Crystal; Space group; System; Theory; Result; experiment
BeAl2SnAs4; I-42m, no. 121; -; r2SCAN+rVV10; energy of formation -0.43 eV/atom; -
cubic Laves phase LaAl2; -; -; RPBE; adsorption energy of N by RPBE -1.16 eV; -
BaSc4Ru2Sn; Cmcm; compare: mixture; LDA against the same mixture relaxed again; energy in LDA above the mixture of its competing phases 11 meV per atom; -
ZnSnAsP; I2_12_12_1, no. 24; -; HSE06; calculated least direct gap 1.20 eV; -
zircon-type ScVO4; -; -; r2SCAN+U; calculated least direct gap 3.05 eV; optical gap 3.49 eV (77 K, lowest band of the luminescence excitation spectrum)
Al2PI2Br; I-42d; -; PBE0; volume 32.0 Å³/atom; -
Y2WO6; P2/c; neutral O vacancy, O-rich; r²SCAN; defect formation energy 5.59 eV; -
InAlF6; Fm-3m; -; HSE06; calculated band gap 7.53 eV; -